Simulation summary

crystal  space group  functional  volume [Å³ per atom]  experiment
barium manganite (BaMnO3)  #186  vdW-DF-cx  13.2  BaMnO3 (P63/mmc): volume 13.54 Å³/atom (diffraction)
YbAl2  Fd-3m  PBE0  21.1  -